Calculations on In$_{7}$GaAs$_{4}$Bi$_{4}$ (Pm, #6) (+0.5% strain applied along the [010] axis) with r2SCAN yield a mean atomic volume of 32.6 Å³/atom.

With PET-OMat-S (machine-learned potential), we obtain for Ti$_{2}$PtNiSi$_{2}$ (R3m, #160) a bulk modulus K of 163 GPa.

With WC, we obtain for LuRuZn$_{4}$ (F$\bar{4}$3m, #216) (remark: doubtful: the average over energy may be far from the value at the Fermi level itself, and can even change the other way) a DOS within ~0.2 eV of E$_{F}$ of 0.622 states/eV per atom.

Calculations on NaLiRaSnSe4 (I-4) with r2SCAN yield a strong optical absorption onset E$_{onset}$ at 10 μm⁻¹ of 2.944 eV, a reflectance (589 nm) of 19.12 %, a RI at 589 nm of 2.554, an Im(ñ) at 589 nm of 0.000, a RI at 193 nm of 1.995 and an Im(ñ) at 193 nm of 1.678.

Calculations on ZnMg$_{5}$Se$_{4}$Te$_{2}$ (P3m1, #156) with PET-OMat-S (machine-learned potential) yield a bulk modulus K of 41 GPa.

With r2SCAN, we obtain for Ti$_{4}$CrMoPt$_{2}$ (P4/mmm, #123) a density of 10.03 g/cm3, a nearest-neighbor distance averaged over all atoms of 2.675 Å, an a-axis length of 4.424 Å, a lattice parameter c of 6.170 Å and an average distance from the Pt site to its 8 nearest neighbors of 2.742 Å.

With SevenNet-0 (machine-learned potential), we obtain for PuSi3 (P4/mmm) a mean atomic volume of 16.1 Å³/atom.

Calculations on Fe$_{13}$Sn$_{3}$ (Pm$\bar{3}$m, #221) with LDA yield a net magnetic moment μ of 1.69 Bohr magnetons per atom.

Calculations on YRu (Pm$\bar{3}$m, #221) (-2.25% strain applied along the [111] axis) with AM05 yield a mean atomic volume of 18.8 Å³/atom.

With mBEEF, we obtain for Ti$_{2}$MnRh$_{2}$AuGa$_{2}$ (P$\bar{4}$m2, #115) a formation energy of -0.68 eV atom⁻¹.

Calculations on CoNiAl$_{2}$ (Pmma, #51) (-1% (010) biaxial strain) with r2SCAN yield a mean atomic volume of 11.4 Å³/atom.

Experimentally, unstrained SrGeP2O8 (C2/c) has a volume of 12.17 Å³/atom (293 K, diffraction). With r2SCAN, we obtain for SrGeP2O8 (C2/m) (-2.4% biaxial strain in the (001) plane) a mean atomic volume of 11.8 Å³/atom.

In the lab, SrRu2O6 (P-31m) shows a = 5.204, c = 5.234 Å (295 K, X-ray powder diffraction). With r2SCAN, we obtain for SrRu$_{2}$O$_{6}$ (P$\bar{3}$1m, #162) an a-axis length of 5.266 Å, a lattice parameter c of 5.113 Å, a density of 5.217 g/cm3 and a nearest-neighbor distance averaged over all atoms of 2.000 Å.

With r2SCAN, we obtain for CrPd$_{5}$Cu$_{2}$ (I4/mmm, #139) (remark: not the ground state) a density of 10.55 g/cm3, a nearest-neighbor distance averaged over all atoms of 2.648 Å, an a-axis length of 3.904 Å, a lattice parameter c of 14.69 Å and an average distance from the Pd site to its 12 nearest neighbors of 2.716 Å.

With r²SCAN+SOC, we obtain for Hf$_{6}$P$_{2}$As (P$\bar{6}$2m, #189) a DOS within ~0.2 eV of E$_{F}$ of 0.651 states/eV per atom.

With HSE06+D3(BJ), we obtain for C$_{18}$H$_{14}$O$_{2}$Se$_{2}$ (P$\bar{1}$, #2) (-1.5% (010) biaxial strain) a calculated band gap E$_{g}$ of 1.01 eV.

Calculations on Pb4Sn2Se5Te (P3m1) with PBEsol yield an a-axis length of 4.314 Å, a lattice parameter c of 21.19 Å, a density of 7.725 g/cm3, a nearest-neighbor distance averaged over all atoms of 3.024 Å, a shortest center-to-vertex distance in the Pb coordination polyhedron of 3.033 Å and a longest Pb–neighbour distance in the first coordination sphere of 3.201 Å.

With PBEsol, we obtain for Co$_{6}$Mg$_{3}$Al$_{2}$Si (Immm, #71) a mean atomic volume of 11.8 Å³/atom.

Calculations on Zn$_{2}$VSe$_{4}$ (I$\bar{4}$, #82) (+2.4% biaxial strain parallel to (001), zero out-of-plane strain) with r2SCAN yield a DOS within ~0.2 eV of E$_{F}$ of 0.301 states/eV per atom, a DOS spin polarization near E$_{F}$ of 100 %, a maximum local spin moment of 1.273 μ_B, a total energy per atom referenced to zero strain of 6.792 meV/atom and an average of the two in-plane principal stresses (tension taken as positive) of 1.822 GPa.

Calculations on Zr$_{4}$FeNi (I422, #97) with PET-OMat-S (machine-learned potential) yield a VRH shear modulus G of 21.36 GPa, an aggregate Young's modulus Y (VRH) of 60.06 GPa, a second-order elastic constant C$_{11}$ of 141.8 GPa, a second-order elastic constant C$_{12}$ of 125.1 GPa, a second-order elastic constant C$_{13}$ of 71.79 GPa and a second-order elastic constant C$_{33}$ of 144.0 GPa.

Measurements on UCu2Si2 (I4/mmm) find a band gap of 0 eV (a metal, no gap). Calculations on UCu2Si2 (I4/mmm) with optB88-vdW yield a calculated band gap E$_{g}$ of 0.00 eV.

Calculations on BaBi$_{2}$S$_{6}$ (P$\bar{3}$1m, #162) with HISS yield a calculated E$_{g}$ (direct) of 1.195 eV.

Calculations on ZnHgSSe (P3m1) (-1.5% biaxial strain in the (10-10) plane) with M11 yield a calculated E$_{g}$ (direct) of 5.588 eV.

As measured, unstrained Al4SiC4 (hexagonal wurtzite-type Al4SiC4, P63mc) has a smallest direct gap of 3.2 eV (phase modulated spectroscopic ellipsometry). Calculations on hexagonal Al$_{4}$SiC$_{4}$ (-3% biaxial strain parallel to (0001), zero out-of-plane strain) with HSE06 yield a calculated E$_{g}$ (direct) of 2.716 eV, a harmonic average of the effective mass of holes over crystal directions of 0.990 mₑ, a total energy per atom referenced to zero strain of 34.66 meV/atom and an average of the two in-plane principal stresses (tension taken as positive) of -17.70 GPa.

With HSE06, we obtain for SrCr$_{4}$Se$_{8}$ (R$\bar{3}$m, #166) (antiferromagnetic order between adjacent (10$\bar{1}$0) planes) a maximum local spin moment of 3.027 μ_B.

With PBEsol, we obtain for Tl$_{2}$WF$_{6}$ (P$\bar{3}$m1, #164) (at the lattice parameters of Tl$_{2}$CrF$_{6}$) a calculated band gap E$_{g}$ of 0.00 eV.

With PBEsol, we obtain for CsGaTe2 (Ama2) (+1.5% shear strain between [100] and [001]) a harmonic average of the effective mass of holes over crystal directions of 0.573 mₑ, a total energy per atom referenced to zero strain of -0.012 meV/atom and a stress in shear of -0.006 GPa.

Calculations on Cs$_{2}$FeF$_{6}$ (P$\bar{3}$m1, #164) (spin-restricted) with PBEsol yield an a-axis length of 6.037 Å, a lattice parameter c of 4.973 Å, a density of 4.609 g/cm3 and a nearest-neighbor distance averaged over all atoms of 2.093 Å.

Calculations on NiFe (Pm$\bar{3}$m, #221) with PBEsol yield a formation energy of 0.10 eV atom⁻¹.

Calculations on MgHf$_{4}$N$_{5}$ (Immm, #71) with r2SCAN yield a density of 11.81 g/cm3, a nearest-neighbor distance averaged over all atoms of 2.240 Å, an a-axis length of 3.186 Å, a b lattice parameter of 4.484 Å, a lattice parameter c of 15.91 Å and an average distance from the Hf site to its 6 nearest neighbors of 2.249 Å.

With PET-MAD-S 1.6 (machine-learned potential), we obtain for Ba$_{2}$Au$_{4}$CuGe$_{3}$ (P$\bar{4}$m2, #115) a formation energy of -0.49 eV atom⁻¹.

With r2SCAN, we obtain for FeIr$_{3}$ (Pm$\bar{3}$m, #221) (+2.25% biaxial strain parallel to (111), zero out-of-plane strain) a calculated band gap E$_{g}$ of 0.00 eV.